MgPd2O3 in Immm | PET-OMat-S (machine-learned potential) | maximum phonon frequency at Γ (simulation cell) 408.2 1/cm
SnS3 in P4/mmm | r²SCAN (remark: doubtful) | near-Fermi-level density of states (DOS, window half-width ≈ 0.2 eV) 0.592 states/eV per atom | Fermi velocity averaged over the Fermi surface 7.977 10⁵ m/s
In3GaAs4 in P-4m2, under biaxial strain of +1.5% in the (110) plane, other dimensions fixed | GGA-PBEsol (remark: without LO-TO splitting) | highest phonon wavenumber at q = 0 (without LO–TO splitting) 234 1/cm
Au2GeSSe2 in Cmc2_1 | LDA (remark: doubtful: it relaxed to a cell whose proportions differ from the given one's by over 8%) | V/N 23.7 A^3/atom
La3YO8 in Cm | MACE-MPA-0 (machine-learned potential) | G_VRH 45.94 GPa | Young's modulus (Voigt–Reuss–Hill average) 119.9 GPa | maximum phonon frequency at Γ (simulation cell) 753.5 1/cm | excess enthalpy over a mechanical mixture of Amm2 LaO2 and Amm2 YO2 -3.079 meV atom⁻¹ | isotropic Poisson ratio (VRH) 0.305 | longitudinal acoustic velocity (polycrystalline average) 5.302 km s⁻¹
SnPbGe2CSi3 in Pm | HSE12s (remark: doubtful) | near-Fermi-level density of states (DOS, window half-width ≈ 0.4 eV) 0.219 states/eV per atom
NiInSn in I4/mmm | HSE12s | calculated bandgap 0.00 eV
NaAg2Cl3 in Immm | GGA-PBEsol | V/N 22.4 A^3/atom
wurtzite ZnS in P6_3mc, under biaxial strain of +2% in the (10-10) plane, other dimensions fixed | HSE06 | calculated bandgap 3.19 eV [observed: unstrained ZnS (P63mc): band gap = 3.87 eV]
Ti4IrAu in P4/mmm | vdW-DF2 | near-Fermi-level density of states (DOS, window half-width ≈ 0.2 eV) 0.559 states/eV per atom
chalcopyrite CdSnAs2 in I-42d, (100) biaxial strain, ε = -1% | HSE06 | calculated min. direct gap 0.296 eV | total energy per atom referenced to zero strain 1.435 meV atom⁻¹ | average in-plane stress (tensile positive) -0.773 GPa [observed: unstrained CdSnAs2 (chalcopyrite, I-42d): band gap = 0.26 eV (298 K)]
ScZrTe in P4/nmm | GGA-PBEsol | calculated bandgap 0.00 eV
Ti2Pd2GeSi in R3m | B3LYP | calculated bandgap 1.52 eV
Cd4HgZnS6 in P3m1 | Stillinger-Weber (force field) | V/N 23.9 A^3/atom
PtSnTe3S in P3m1, +1% [11-20] uniaxial strain, lateral dimensions fixed | rVV10 | lowest zone-centre optic mode frequency (negative when imaginary) 30.68 1/cm
TaWCN in Pm | r²SCAN | V/N 10.6 A^3/atom